When Ba3SrFe2S9 (P3m1) is calculated with HSE06 hybrid DFT (remark: not the ground state), the magnetization M is 0.0 Bohr magnetons per atom. When wolframite-type scandium tantalate (ε_[010] = -2.4%, uniaxial) is calculated with SCAN, the m_h* (harmonic average over directions) is 2.700 m_0. We ran r2SCAN meta-GGA on FeCuSbAsSe6 (R3) (remark: doubtful: it includes the strain energy of another functional's geometry) and found that its formation enthalpy is -0.1 eV atom⁻¹. We ran MS0 on Ni3Cu2Ga (Cmmm) and found that its DOS near E_F (about ±0.2 eV) is 0.577 states/eV per atom. When TiMo2 (Fd-3m) is calculated with vdW-DF-C09, the DOS near E_F (about ±0.2 eV) is 0.576 states/eV per atom. We ran MS1 on Cu3SeF8 (C222) (remark: doubtful: it includes the strain energy of another functional's geometry) and found that its formation enthalpy is -1.3 eV atom⁻¹. When ScAl3S4F4 (P3m1) (using the Al3GaS4F4 cell parameters) is calculated with r2SCAN+D3(BJ), the electron effective mass m* is 0.99 m_0. When La2NiSn (Pnma) is calculated with HSE12, the DOS near E_F (about ±0.4 eV) is 0.444 states/eV per atom. We ran DFT (PBEsol) on RbKPb2As2 (P3m1) and found that its atomic volume is 34 Å^3/atom. We ran HSE06+D3 on C16H11BrO (P2_1/c) (at p = 1 GPa) and found that its cell parameter a is 8.943 angstrom, its lattice parameter b is 7.937 angstrom, its lattice constant c is 17.19 angstrom, its D_calc is 1.743 g cm⁻³, its nearest-neighbor distance averaged over all atoms is 1.175 angstrom and its shortest bond length from H to its first coordination sphere is 1.080 angstrom. We ran HSE06 hybrid DFT on Be2Zn3Se5 (R3m) and found that its calculated E_g^dir is 3.055 eV. We ran r2SCAN meta-GGA on Al3PAs2 (I-4m2) and found that its m_h* (harmonic average over directions) is 0.299 m_0, its polycrystalline shear modulus in the Voigt-Reuss-Hill approximation is 47.43 GPa, its E_VRH is 119.1 GPa, its elastic constant C11 is 154.0 GPa and its elastic constant C12 is 30.46 GPa. When ReVS4 (R3m) is calculated with rev-vdW-DF2, the formation enthalpy is -0.8 eV atom⁻¹. When La2Pd2In (P4/mbm) is calculated with HSE06 hybrid DFT (remark: doubtful), the DOS near E_F (about ±0.2 eV) is 0.351 states/eV per atom. We ran TASK on β-SnS (Cmcm) (+0.8% uniaxial strain along [010]) and found that its median energy of optical excitations is 3.754 eV. When C6H5AsO3 (P2_1/m) (at p = 1 GPa) is calculated with HSE06+D3, the calculated E_g^dir is 3.223 eV. We ran DFT (PBEsol) on HfV2C2 (Immm) and found that its calculated band gap E_g is 0.0 eV. When Pd2BiSbAs2 (P2_1) is calculated with WC (remark: doubtful: it includes the strain energy of another functional's geometry), the formation enthalpy is -0.3 eV atom⁻¹. We ran DFT (PBEsol) on Ga2B2As3Sb (P3m1) (-1% (10-10) biaxial strain) and found that its atomic volume is 19 Å^3/atom. We ran rSCAN on Cs2KTiF6 (Fm-3m) (-2.25% biaxial strain in the (111) plane) and found that its magnetization M is 0.1 Bohr magnetons per atom. When Mn3Co4Ga (Cmmm) is calculated with DFT (PBEsol), the magnetization M is 1.5 Bohr magnetons per atom. When Sr4N2FI (R-3m) is calculated with HSE06 hybrid DFT, the formation enthalpy is -1.5 eV atom⁻¹. We ran DFT-LDA on Pd2Cu2Ag3 (Cm) (+1% (010) biaxial strain) and found that its DOS near E_F (about ±0.2 eV) is 0.302 states/eV per atom. We ran HSE06 hybrid DFT on Pb3HgZn3S7 (R3m) and found that its D_calc is 5.550 g cm⁻³, its nearest-neighbor distance averaged over all atoms is 2.504 angstrom, its cell parameter a is 3.991 angstrom, its lattice constant c is 80.86 angstrom and its average distance from the Pb site to its 4 nearest neighbors is 2.859 angstrom. We ran HSE06 hybrid DFT on MgNa2SnS4 (P-42m) (remark: doubtful: two programs disagree under PBEsol) and found that its m_h* (harmonic average over directions) is 1.854 m_0. We ran r2SCAN meta-GGA on K2Cu (P6/mmm) and found that its D_calc is 2.184 g cm⁻³, its nearest-neighbor distance averaged over all atoms is 3.468 angstrom, its cell parameter a is 5.747 angstrom, its lattice constant c is 3.767 angstrom and its average distance from the Cu site to its 14 nearest neighbors is 3.809 angstrom. When wurtzite zinc selenide (P6_3mc) (ε_[1-100] = -0.75%, uniaxial) is calculated with PET-MAD-S 1.6+D3(BJ) (machine-learned potential), the atomic volume is 22 Å^3/atom. Measurements on unstrained ZnSe (P63mc) find a volume of 22.39 Å³/atom (diffraction). When SiP2O6F2 (P-3) is calculated with GLLB-SC (remark: doubtful), the m_h* (harmonic average over directions) is 3.463 m_0. When C18H4Cl4As4S4 (P-1) is calculated with r2SCAN+D3(BJ), the maximum first-shell bond length around hydrogen is 1.084 angstrom. We ran PBEsol+SOC on Ca2PdAu3In2 (P3m1) (at p = 4 GPa) and found that its DOS near E_F (about ±0.2 eV) is 0.470 states/eV per atom. When Pt8SbP2 (C2/m) is calculated with DFT (PBEsol), the atomic volume is 16 Å^3/atom. When In5GaP5As (P3m1) is calculated with PET-OMAD-S (machine-learned potential), the elastic constant C44 is 26.46 GPa, the Poisson's ratio (Voigt–Reuss–Hill average) is 0.295, the H_V (empirical estimate) is 4.556 GPa, the polycrystalline P-wave velocity is 4.633 km/s, the polycrystalline transverse sound velocity is 2.497 km/s and the Debye temperature Θ_D from the average sound velocity is 283.9 K.